* copper zinc oxide (Cu3ZnO4) (P-43m): MS-B86bl volume per atom 11.7 Å3/atom
* Ge2SiN4 (Imma): PET-OMAD-S (machine-learned potential) volume per atom 9.4 Å3/atom
* IrRbAgKH6 (F-43m): DFT (LDA) volume per atom 12.6 Å3/atom
* sodium beryllium arsenide (NaBe4As3) (R-3m): DFT-PBEsol volume per atom 15.8 Å3/atom
* Sr4Cl3FAt4 (I-42m): rVV10 volume per atom 32.0 Å3/atom
* Ta5NbRh2 (P-4m2): r²SCAN-L volume per atom 17.2 Å3/atom
* zirconium triselenide (P21/m), -1.5% biaxial strain in the (001) plane: GFN1-xTB (tight binding) volume per atom 21.6 Å3/atom; vs observed: unstrained ZrSe3 (P21/m): volume 23.89 Å³/atom (diffraction)
* Hf-Ru-Cu compound Hf2RuCu (Fm-3m), -1.6% uniaxial strain along [110]: r²SCAN+SOC volume per atom 16.8 Å3/atom
* Pt-Rh compound PtRh (P4/mmm): DFT-PBEsol volume per atom 14.3 Å3/atom
* Cd3Hg3S4Te2 (P3m1): DFT-PBEsol volume per atom 27.9 Å3/atom
* cesium lithium selenide (CsLiSe) (P4/nmm): DFT (LDA) volume per atom 26.6 Å3/atom
* ordered Ga0.5Al0.5N (P3m1), at 12 GPa: DFT-PBEsol volume per atom 10.3 Å3/atom
* Ag2POF5 (Imm2): DFT-HSE06 volume per atom 16.9 Å3/atom
* GeSi3 (P-3m1): DFT-PBEsol volume per atom 20.6 Å3/atom
* magnesium copper aluminum selenide (Mg2CuAlSe4) (I-42m), +3% biaxial strain in the (100) plane: PET-OMAD-S (machine-learned potential) volume per atom 24.0 Å3/atom
* ordered W0.5Mo0.5Pt2 (P4/mmm), +1.6% uniaxial strain along [001]: DFT-PBEsol volume per atom 15.1 Å3/atom
* CaMg5Se6 (C2/m): DFT-r2SCAN volume per atom 21.4 Å3/atom
* ordered Mg0.5Zn0.5O (R3m): DFT-r2SCAN volume per atom 11.8 Å3/atom
* silicon phosphide (I4mm): mBEEF volume per atom 15.5 Å3/atom; vs observed: SiP (Cmc21): volume 20.64 Å³/atom (293 K, diffraction)
* lithium strontium zinc fluoride (LiSrZnF6) (P312): DFT-HSE06 volume per atom 13.6 Å3/atom
* Si4CGe3 (Amm2), at 6 GPa: DFT-PBEsol volume per atom 17.3 Å3/atom
* Y-Sc-Zn compound YScZn2 (P4/mmm): DFT-PBEsol volume per atom 19.9 Å3/atom
* zinc nickel phosphide (ZnNiP) (I4/mmm): r²SCAN+rVV10 volume per atom 12.9 Å3/atom
* Hg2Cd2S3Se (Pmm2): AM05 volume per atom 26.3 Å3/atom
* tantalum selenide (Ta2Se3) (P21/m): DFT-r2SCAN volume per atom 20.3 Å3/atom
* lutetium scandium nitride (LuSc3N4) (P4/mmm): DFT-r2SCAN volume per atom 12.0 Å3/atom
* ordered ZnS0.25Se0.75 (P3m1): PET-OMat-S (machine-learned potential) volume per atom 22.8 Å3/atom
* barium cobalt boride (BaCo2B2) (I4/mmm): vdW-DF-cx volume per atom 14.6 Å3/atom
* GaAlZn2Ag2Te6 (P1), at 3 GPa: DFT-HSE06 volume per atom 28.6 Å3/atom
* lanthanum zinc phosphide (LaZn2P2) (I4/mmm): HSEsol volume per atom 18.3 Å3/atom
* indium gallium aluminum antimonide (InGa2Al3Sb6) (P3m1), at 4 GPa: PBEsol+D3(BJ) volume per atom 27.1 Å3/atom
* 10H-SiC (P3m1), -1% uniaxial strain along [0001]: Tersoff (force field) volume per atom 10.3 Å3/atom; vs observed: unstrained SiC (P3m1): volume 10.34 Å³/atom (diffraction)